Q: What does DFT-r2SCAN give for IrSi4Ti in #38?
A: The energy of formation is -0.24 eV per atom.

Q: What does DFT-PBE give for D019 AlLa3?
A: The energy of formation is -0.21 eV per atom.

Task: estimate the MACE-MPA-0 (machine-learned potential) result for Hf3N4Zr in #221.
Answer: energy of formation -1.80 eV per atom

Task: estimate the MACE-MPA-0 (machine-learned potential) result for S4SeZn5 in #8.
Answer: energy of formation -0.79 eV per atom

As measured, Si2N2O (Cmc21) has a formation enthalpy of -888 kJ/mol (powder, 298.15 K, Knudsen-cell mass spectrometry).
Q: What does MACE-MPA-0 (machine-learned potential) give for disilicon dinitride oxide (Si2N2O) in #44?
A: The energy of formation is -1.71 eV per atom.

Q: What does MACE-MPA-0 (machine-learned potential) give for HgMg2Te4Zn in #160?
A: The energy of formation is -0.61 eV per atom.

Q: What does DFT-PBE give for AlLaO4Pb in #107?
A: The energy of formation is -2.52 eV per atom.

Q: What does DFT (LDA) give for HfPt3S8 in #12 (remark: doubtful: it includes the strain energy of another functional's geometry)?
A: The energy of formation is -0.75 eV per atom.

Q: What does DFT-PBE give for GeSe3Sn2 in #164?
A: The energy of formation is -0.35 eV per atom.

Task: estimate the DFT-PBE result for Ho5NiAg3 in P63/mcm.
Answer: energy of formation -0.27 eV per atom

Task: estimate the DFT (LDA) result for Mg3HgO4 in P2/m (remark: doubtful: it includes the strain energy of another functional's geometry).
Answer: energy of formation -2.11 eV per atom

When MnAl2O4 (Fd-3m) is measured, the formation enthalpy is -501.4 kcal/mol (spinel, 298 K).
Task: estimate the DFT-PBEsol result for manganese aluminum oxide spinel in #227.
Answer: energy of formation -2.65 eV per atom

Task: estimate the DFT (LDA) result for BrF2NSc2 in #187.
Answer: energy of formation -2.84 eV per atom

Q: What does DFT-r2SCAN give for BGa2InN4 in #156?
A: The energy of formation is -0.26 eV per atom.

Q: What does DFT-PBE give for Fe2O6SnSr in #123?
A: The energy of formation is -1.52 eV per atom.

Task: estimate the LAK result for Co3Ru3Ta2 in #47.
Answer: energy of formation -0.01 eV per atom